Simulation summary

crystal	space group	case	method	remark	result	measured
NbPd7	I4/mmm	(100) face, thickness t = 5.9 Å	r2SCAN+SOC	-	work function 4.7 eV	-
Ta3WCr8	P3m1	Mn substitutional on Cr (Mn_Cr) (site 2 of 4), substituted fraction x = 1/24	DFT-PBEsol	-	density of states within about 0.4 eV of the Fermi level 1.142 states/eV per atom	-
HfSnPt2Se8	C2/m	-	r2SCAN+rVV10	-	density of states within about 0.4 eV of the Fermi level 0.185 states/eV per atom	-
HfTa2Nb3N6	P-6m2	neutral N interstitial (N_i), supercell of 48 atoms	r2SCAN+SOC	-	density of states within about 0.4 eV of the Fermi level 0.209 states/eV per atom	-
Ti2Rh5Si	Pbam	-	SevenNet-l3i5 (machine-learned potential)	-	shear modulus (Hill average) 55.31 GPa; Young's modulus (Hill average) 152.1 GPa; Poisson's ratio (Hill average) 0.375	-
Nb4InB2P	P-6m2	-	DFT-PBEsol	-	bulk modulus 179 GPa	-
Cu2GeS3	Cmc21	(010) face, thickness t = 9.6 Å	r2SCAN+rVV10	-	ionization energy 5.1 eV	-
Co2Hf3Ge4	C2/m	(010) face, thickness t = 4.0 Å	DFT-PBEsol	-	density of states within about 0.2 eV of the Fermi level 0.793 states/eV per atom	-
D019 Fe3Ge	-	-	HISS	-	density of states within about 0.4 eV of the Fermi level 0.301 states/eV per atom; spin polarisation near the Fermi level -23.35 %; largest spin moment on one atom 2.934 μB	ordered moment 2 μB (hexagonal kagome, Mn3Sn type, for Fe)
TaWSSe3	P-6m2	Bi substituting for Ta, 1 in 6	rVV10	-	density of states within about 0.4 eV of the Fermi level 0.361 states/eV per atom	-
Sc3ZnAl3Si2	P-62m	-	MACE-MPA-0 (machine-learned potential)	-	formation energy -0.6 eV/atom	-
chalcopyrite CuBS2	-	Ni substitutional on Cu (Ni_Cu), substituted fraction x = 1/8	DFT-PBEsol	doubtful	calculated widest gap near the Fermi level 1.137 eV	CuBS2 (I-42d): optical gap 3.61 eV (at an unstated temperature, by diffuse reflectance, on a powder)
D022 VAl3	-	Li substitutional on Al (Li_Al) (site 2 of 2), substituted fraction x = 1/27	DFT-PBEsol	doubtful: the average over energy may be far from the value at the Fermi level itself, and can even change the other way	density of states within about 0.4 eV of the Fermi level 0.367 states/eV per atom	-
Zr6AlAs2	-	(10-10) film, approximately 13 Å thick, indexed in the unit cell of the ordered structure	HISS	-	calculated band gap 0.0 eV	-
Hg3ZnTe4	I-42m	(100) face, thickness t = 16.0 Å	r2SCAN+D3(BJ)-ATM	doubtful: it includes the strain energy of another functional's geometry	surface energy 0.5 J/m2	-
TaNbN2	P-3m1	O substitutional on N (O_N) (next to 6 Ta), 16.7% O doping	DFT-PBEsol	-	density of states within about 0.4 eV of the Fermi level 0.336 states/eV per atom	-
TiRu6Si5	C2/m	neutral Si vacancy (site 1 of 3), 36-atom cell	DFT-HSE06	-	density of states within about 0.4 eV of the Fermi level 0.154 states/eV per atom	-
Hf3Ir3Co3Al2In	Imm2	-	AM05	-	density of states within about 0.4 eV of the Fermi level 0.514 states/eV per atom; spin polarisation near the Fermi level 14.59 %; largest spin moment on one atom 0.900 μB	-
Al4Ir2CoNi	C2/m	-	DFT-PBEsol	-	volume 13 Å³/atom	-
MgLaNO	Pca21	Sb substitutional on Mg (Sb_Mg), substituted fraction x = 1/8	DD-r2SCANH	-	calculated widest gap near the Fermi level 1.535 eV; calculated gap between filled and empty levels 1.238 eV; net spin moment of the cell 1 μB; largest spin moment on one atom 0.074 μB	-
InAlPSb	P3m1	(11-20) face, thickness t = 8.5 Å	DFT-PBEsol	-	electron affinity 3.9 eV	-
Sc2Pd2Ge3	Cmcm	(110) face, thickness t = 7.8 Å	HSEsol	-	work function 3.6 eV	-
Ti5Co6Zn	Immm	-	DFT-r2SCAN	without LO-TO splitting	highest zone-center phonon frequency 334 cm-1	-
Cd3In2O6	R3m	P substituting for O (site 3 of 6), 5.56% P	DFT-r2SCAN	-	calculated widest gap near the Fermi level 0.229 eV; calculated gap between filled and empty levels 0.229 eV	-